Simulation summary

## TaCuO₃ [Cmcm]
HSE06 results
theoretical E_g^dir: 2.620 eV
lab value: TaCuO3 (R-3c): band gap = 2.23 eV (powder, diffuse reflectance)